DFT results

When Y3In2Al in P4/mmm is calculated with rMS-RPBEl, the computed band gap is 0.0 eV.

When LiYSe2 in P4/mmm is calculated with TPSS, the formation energy is -1.7 eV/atom.

When LaTaNbCu2 in I-4m2 is calculated with HSE, the computed band gap is 0.0 eV.

We ran HSE on In2ScAlO6 in R-3 and found that its computed smallest direct gap is 4.042 eV.

When rock-salt TaC in Fm-3m (ε_biax = -1% in the (110) plane) is calculated with AM05, the volume is 11 Å³/atom. As measured, unstrained TaC (Fm-3m) has a volume of 11.04 Å³/atom (diffraction).

We ran GGA-PBEsol on PtAu in P4/mmm ((1+1) SL) and found that its computed band gap is 0.0 eV. Experimentally, Au0.5Pt0.5 (alloy) has a band gap of 0 eV (metallic, no gap).

When MgCdZn3O5 in Imm2 is calculated with GGA-PBEsol, the mean electron effective mass is 0.15 m_e.

We ran GGA-PBEsol on Ru4Cu3NiP4 in P-43m (remark: without LO-TO splitting) and found that its highest zone-center phonon frequency is 425 cm-1.

When Be5Zr in P6/mmm is calculated with LDA, the formation energy is -0.2 eV/atom.

We ran PBEsol on HSE06 bands with spin–orbit coupling on GaAl2P2As in P3m1 and found that its electron mobility at 300 K (mean over directions) is 405.2 cm²/(V s), its electron mobility at 300 K (in the basal plane) is 404.5 cm²/(V s), its electron mobility at 300 K (along c) is 406.8 cm²/(V s), its electron mobility at 300 K (in the strained plane, on average) is 404.5 cm²/(V s), its electron mobility at 300 K (normal to the strained plane) is 406.8 cm²/(V s) and its hole mobility at 300 K (mean over directions) is 202.3 cm²/(V s).

We ran HSE on YW2B6 in P6/mmm (remark: doubtful: it includes the strain energy of another functional's geometry) and found that its formation energy is -0.3 eV/atom.

When VWSi2C4 in P3m1 is calculated with BLYP, the formation energy is 0.0 eV/atom.

When Ti2ZnSn in P4/mmm is calculated with HSE, the computed band gap is 0.0 eV.

When TiPdZn2 in Pmmn is calculated with HSE (remark: doubtful: it includes the strain energy of another functional's geometry), the formation energy is -0.4 eV/atom.

When GaAl6Sb7 in I-4m2 is calculated with r²SCAN, the hole mass (harmonic mean over directions) is 0.231 m_e.

We ran LDA on Sr2PdLiN in P4/mmm and found that its density of states within about 0.2 eV of the Fermi level is 0.150 states/eV per atom.

When In7As2Sb5 in R3m is calculated with MACE-MPA-0+D3(BJ) (machine-learned potential), the lowest optical phonon at the zone centre (negative if imaginary) is 19.31 cm⁻¹.

We ran PET-OMat-S (machine-learned potential) on Sn in Pm-3n and found that its volume is 28 Å³/atom. Measurements on Sn (I41/amd) find a volume of 27.05 Å³/atom (diffraction).

We ran GGA-PBEsol on MnNi4 in Immm and found that its volume is 11 Å³/atom.

When LaHf2Ga2 in I4/mmm is calculated with r²SCAN, the resistivity times mean free path, ρλ (along c) is 9.694 10⁻¹⁶ Ω m².

We ran MACE-MPA-0 (machine-learned potential) on Ti6Au4InPb in I4/mmm and found that its bulk modulus is 110 GPa.

We ran rVV10 on SnBi4S7 in P-3m1 and found that its formation energy is -0.5 eV/atom.

We ran HSE on CaTi2Au3 in P4/mmm (remark: doubtful) and found that its volume is 19 Å³/atom.

When Sr3Ti2SnO9 in P-3m1 is calculated with r2SCAN+rVV10, the mean electron effective mass is 1.28 m_e.

When HfTiSe4 in P2/m (-1% biaxial strain in the (100) plane) is calculated with r2SCAN+D3(BJ), the volume is 23 Å³/atom.

When Sr2MnO2F2 in I4/mmm (lattice parameters set to Sr2CuO2F2 values) is calculated with r²SCAN, the density of states within about 0.2 eV of the Fermi level is 0.332 states/eV per atom, the spin polarisation near the Fermi level is -77.18 % and the largest spin moment on one atom is 2.976 μB.

We ran AM05 on TaWCo4 in Cmmm and found that its density of states within about 0.2 eV of the Fermi level is 1.609 states/eV per atom, its spin polarisation near the Fermi level is -60.82 % and its largest spin moment on one atom is 0.640 μB.

When La2FeZnO6 in R-3 (under 5 GPa pressure) is calculated with HSE (remark: doubtful), the computed band gap is 2.8 eV.

We ran r²SCAN on InGa4N2As3 in R3m (under 6 GPa pressure) (remark: without LO-TO splitting) and found that its highest zone-center phonon frequency is 642 cm-1.

We ran RPA@PBEsol on HfNi4Pt in F-43m (remark: doubtful: it includes the strain energy of another functional's geometry) and found that its formation energy is -0.5 eV/atom.

We ran HSE06+BSE on MgHfO3 in R-3 and found that its binding energy of the lowest direct exciton is 0.992 eV, its energy of the lowest bright exciton is 5.828 eV and its refractive index at 589 nm with excitons is 2.033.

We ran MACE-MPA-0+D3(BJ) (machine-learned potential) on Hg2Ga2O5 in R3m and found that its formation energy is -1.2 eV/atom.